First-principles data

As measured, In2 O3 (R-3c) has a volume of 12.61 Å³/atom (diffraction). Within r2SCAN meta-GGA, In2 O3 in Pnma, No. 62 is found to have a volume of 11.9 Å3/atom.
Within PET-OMat-S (machine-learned potential), Pt2 Sr1 Ta2 in I4/mmm, No. 139 is found to have a volume of 22.4 Å3/atom.
Within GFN1-xTB (tight binding), As3 Ga5 N1 P1 in Cm, No. 8 is found to have a volume of 21.0 Å3/atom.
Within r2SCAN meta-GGA, Ba2FeO3 in Immm (remark: doubtful) is found to have a volume of 17.5 Å3/atom.
Hf3 S2 Se2 Te2 in P3m1, No. 156 was studied in DFT-LDA, where its volume equals 23.9 Å3/atom.
Pb3 Se1 Sn2 Te4 in R-3m, No. 166 was studied in DFT (PBEsol), where its volume equals 31.4 Å3/atom.
Within PBE0, Na2SrMgBi2 in P-4m2 is found to have a volume of 34.7 Å3/atom.
In the lab, unstrained BeO (P42/mnm) shows a volume of 6.97 Å³/atom (diffraction). BeO in P42/mnm (-1% uniaxial strain along [110]) was studied in MS0, where its volume equals 7.0 Å3/atom.
Within DFT (PBEsol), Br6 Cd1 Ge1 in R-3, No. 148 is found to have a volume of 27.3 Å3/atom.
Within r2SCAN meta-GGA, C1 Cd1 Zr3 in Pm-3m, No. 221 is found to have a volume of 19.0 Å3/atom.
Within DFT (PBEsol), K2 Li2 S1 Se1 in P4mm, No. 99 is found to have a volume of 22.4 Å3/atom.
Within r2SCAN meta-GGA, ordered HgS0.5Te0.5 in P-4m2, No. 115 ((001) biaxial strain, ε = +3%) is found to have a volume of 31.0 Å3/atom.
As1 B2 In2 N2 Sb1 in Cm, No. 8 was studied in vdW-DF-cx, where its volume equals 16.4 Å3/atom.
Within DFT-LDA, ordered Si0.5Ge0.5 in Imm2, No. 44 ((001) biaxial strain, ε = -1.6%) is found to have a volume of 21.7 Å3/atom.
Within rev-vdW-DF2, Hf2 Mo1 in Cmcm, No. 63 is found to have a volume of 19.6 Å3/atom.
O1 Ti4 in Pm-3m, No. 221 was studied in r2SCAN meta-GGA, where its volume equals 14.3 Å3/atom.
Ga2InAsS3 in Cm was studied in DFT (PBEsol), where its volume equals 23.6 Å3/atom.
Within r2SCAN meta-GGA, Cd3 Fe1 Se4 in P-42m, No. 111 is found to have a volume of 27.3 Å3/atom.
Within r2SCAN meta-GGA, La3 O1 Te2 in C2/m, No. 12 is found to have a volume of 27.6 Å3/atom.
Ag6 Ca1 Mg3 Sc2 in I4mm, No. 107 was studied in GAM, where its volume equals 21.4 Å3/atom.
As2 La1 Zr1 in R-3m, No. 166 was studied in r2SCAN+rVV10, where its volume equals 24.1 Å3/atom.
Within vdW-DF-cx, K1 Rh1 S2 in P-3m1, No. 164 is found to have a volume of 20.0 Å3/atom.
Mo3Al5 in Cmmm was studied in r2SCAN meta-GGA, where its volume equals 15.0 Å3/atom.
Within PET-OMat-S (machine-learned potential), Ge2 Ta1 V2 Zr1 in P4mm, No. 99 is found to have a volume of 16.2 Å3/atom.